The (11-20) surface of AlBSb2 (space group R3m) (6.0 Å film) was studied in PET-MAD-S 1.6 (machine-learned potential), where its surface energy γ equals 0.53 J m⁻².

ordered Mg1.5Zn1.5Al2N4 (space group C2) was studied in GGA-PBEsol, where its me* equals 0.22 m₀.

A sheet of Bi2Te2Se (space group R-3m) (2-layer slab) was studied in HSE06, where its VBM depth below vacuum equals 5.32 eV.

A (001) slab of MnLaSi2 (space group Cmcm) (d_slab = 6.0 Å) was studied in GGA-PBEsol, where its average DOS within approximately ±0.2 eV of the Fermi level equals 0.586 states/eV per atom, its spin polarization near the Fermi level equals -19.70 % and its largest atomic spin magnetic moment equals 2.639 μB.

The V_{O}⁰ defect (site 2 of 2) in SnO2 (space group I4/m) (36-atom supercell) was studied in PBE0@PBE (remark: doubtful), where its calculated width of the largest electronic gap close to EF equals 2.239 eV. Measurements on undoped SnO2 (P42/mnm) find a band gap of 3.6 eV (0 K).

ordered Ag2PbSi0.5Ge0.5S4 (space group C2) was studied in MACE-MPA-0 (machine-learned potential) (remark: doubtful: the cell and its end members may not have kept one structure), where its Ag2PbGeS4–Ag2PbSiS4 mixing energy (Aem2 endmembers as reference) equals -3.505 meV/atom.

Within PBE0, Sn2HfSiO8 (space group P-1) (remark: doubtful: it includes the strain energy of another functional's geometry) is found to have a Sn3SiO8–Hf3SiO8 mixing energy (R-3 endmembers as reference) of -5.510 meV/atom.

Within r²SCAN, a (10-10) slab of Bi2Nb3Ti3 (space group R32) (d_slab = 6.5 Å) is found to have an average DOS within approximately ±0.2 eV of the Fermi level of 0.814 states/eV per atom.

Zn3Cd2PbSe6 (space group Cm) was studied in rev-vdW-DF2 (remark: doubtful), where its mh* (harmonic average over directions) equals 1.214 m₀.

A (010) slab of ordered GaAs0.5P0.5 (space group Cm) (d_slab = 5.9 Å) was studied in rSCAN, where its calculated bandgap equals 1.16 eV. In experiments on bulk GaAs0.5P0.5 (alloy, F-43m), the band gap is 2.0 eV (300 K).

Ta2NbV2C5 (space group Immm) was studied in PET-OMat-S (machine-learned potential), where its formation energy from the elements equals -0.51 eV per atom.

Within PET-MAD-S 1.6 (machine-learned potential), Pb (space group Fm-3m) is found to have a cell volume per atom of 31.3 Å^3/atom. When it is measured, the volume is 30.33 Å³/atom (diffraction).

Sb2SeSI2 (space group Pmc21) was studied in HSE06@PBE, where its calculated bandgap equals 1.94 eV.

The (110) surface of rock-salt BaTe (space group Fm-3m) (7.5 Å film) was studied in GGA-PBE, where its electron affinity equals 2.70 eV. Measurements on BaTe (cubic, Fm-3m) find an electron affinity of 1.43 eV (298 K).

A sheet of GeSb2Te4 (space group R3m) (number of layers: 1) was studied in LDA (remark: doubtful), where its electron affinity equals 4.90 eV.

Within PBE+D3, InGa2AlSb2As2 (space group Cm) (remark: doubtful: it includes the strain energy of another functional's geometry) is found to have a formation energy from the elements of -0.24 eV per atom.